Simulation summary

DFT-PBEsol gives Ga3PAsSb [Cm] a formation energy of -0.25 eV/atom.
r2SCANh predicts that NbBiO5 [Cc] has a calculated smallest direct gap of 1.635 eV.
DFT-PBEsol predicts that Al2TaNbO8 [Pnc2] (-0.75% biaxial strain in the (100) plane) (remark: doubtful) has an electron effective mass of 1.27 m_e.
DFT-PBE gives NdNi9Au2 [R-3m] a volume of 13.5 Å³/atom.
DFT-PBE predicts that WMoN2 [C2/c] (remark: doubtful: the cells may differ in a second way, such as a distortion that only some of them made, so their differences needn't come from the stated change) has a density of states within about 0.4 eV of the Fermi level of 0.453 states/eV per atom and an energy relative to the Cm order of 11.07 meV/atom.
DFT-r2SCAN gives LiCoMnF6 [P321] a largest spin moment on one atom of 3.810 μB.
PBE+D3(BJ) gives InGa3SeS3 [P3m1] (+1.6% biaxial strain in the (0001) plane, other dimensions held) a lowest optical phonon at the zone centre (negative if imaginary) of 16.47 cm⁻¹.
DFT-PBEsol gives AuCdGa4 [Pmn2_1] a volume of 19.2 Å³/atom.
DFT-PBE gives YSc2AlN4 [C2/m] a volume of 11.7 Å³/atom.
DFT-PBE predicts that Cd2SnSe3 [P-3m1] (on the lattice of Pb2SnSe3) has a bulk modulus of 24 GPa.
DFT (LDA) gives GeHf2N4 [P2_1/m] a volume of 14.2 Å³/atom.
PET-OMAD-S (machine-learned potential) predicts that Na2SeCl3I3 [R3m] (at 2 GPa) has a volume of 29.0 Å³/atom.
DFT-PBE gives Si3C2Ge [Cm] (-1.6% biaxial strain in the (001) plane) a calculated band gap of 0.00 eV.
DFT-PBEsol gives SrTi2HfO6 [Imm2] a magnetic moment of 0.20 μB/atom.
SCAN predicts that eta-AuSn4 [Ccce] (+1.5% biaxial strain in the (010) plane) has a density of states within about 0.2 eV of the Fermi level of 0.429 states/eV per atom, an energy relative to the unstrained cell of 3.266 meV/atom and a mean in-plane stress, positive in tension of 1.258 GPa.
PET-OMAD-S (machine-learned potential) predicts that Cu3GaN [Pm-3m] has a lowest optical phonon at the zone centre (negative if imaginary) of -72.02 cm⁻¹.
DFT-r2SCAN gives Ti3WGe3Si5 [P2] a lattice constant a of 4.810 Å, a lattice constant b of 8.371 Å, a lattice constant c of 4.930 Å, a density of 6.567 g/cm³, a mean distance to the nearest neighbour of 2.549 Å and a β of the conventional cell of 119.1 °.
PET-OMat-S (machine-learned potential) gives CoAgGaSb [Pmn2_1] a lowest optical phonon at the zone centre (negative if imaginary) of 19.10 cm⁻¹.
DFT-PBE gives Hf3ZrO8 [P-4m2] (+2% biaxial strain in the (100) plane, other dimensions held) (remark: doubtful) a hole mass (harmonic mean over directions) of 1.334 m_e.
PBE+D3(BJ) predicts that HfZrNbS6 [P3m1] (-1.2% biaxial strain in the (0001) plane) has a strain normal to the (0001) plane of 0.383 %.
DFT-PBE predicts that NaNdS2 [R-3m] has a lattice constant a of 4.130 Å, a lattice constant c of 19.89 Å, a density of 3.922 g/cm³, a mean distance to the nearest neighbour of 2.867 Å, a shortest distance from Nd to its first shell of neighbours of 2.828 Å and a longest distance from Nd to its first shell of neighbours of 2.828 Å. When NaNdS2 (R-3m) is measured, a = 4.089, c = 20.024 Å (powder, diffraction).
rev-vdW-DF2 gives PbCdSnTe4 [R3m] (-3% uniaxial strain along [0001]) a volume of 31.3 Å³/atom.
GLLB-SC gives CdSnO2 [P4/nmm] an electron effective mass of 0.56 m_e.
DFT-PBE gives SnTiN2 [R-3m] a density of states within about 0.2 eV of the Fermi level of 0.174 states/eV per atom and a mean Fermi velocity of 2.853 10⁵ m/s.
DFT (LDA) predicts that Nb2SSe2Te [P3m1] (-0.5% biaxial strain in the (0001) plane) has a density of states within about 0.2 eV of the Fermi level of 0.972 states/eV per atom.
DFT (LDA) predicts that Sn2GeSi [P-4m2] (-1.5% biaxial strain in the (001) plane) has a lowest optical phonon at the zone centre (negative if imaginary) of 54.61 cm⁻¹.
PBE+U predicts that Mn3Rh2O8 [Cmce] has a lattice constant a of 6.047 Å, a lattice constant b of 13.37 Å and a lattice constant c of 7.403 Å.
SevenNet-l3i5 (machine-learned potential) predicts that NbCrC [P3m1] has an elastic constant C44 of 40.10 GPa, a Poisson's ratio (Hill average) of 0.388, a longitudinal speed of sound in a polycrystal of 6.284 km/s, a transverse speed of sound in a polycrystal of 2.685 km/s and an elastic Debye temperature of 391.5 K.
DFT-PBEsol gives Ta2NbN3 [P-62c] a density of states within about 0.4 eV of the Fermi level of 0.113 states/eV per atom, a shear modulus (Hill average) of 190.6 GPa, a Young's modulus (Hill average) of 476.8 GPa, an elastic constant C11 of 545.5 GPa, an elastic constant C12 of 221.5 GPa and an elastic constant C13 of 164.4 GPa.
DFT-PBE predicts that MnCoNi2B4 [Pm] has a formation energy of -0.35 eV/atom.
DFT-HSE06 gives SnSi3O8 [Cmmm] a calculated smallest direct gap of 5.733 eV.
MACE-MPA-0+D3(BJ) (machine-learned potential) gives Ti2N2O [Cmc21] a bulk modulus of 30 GPa.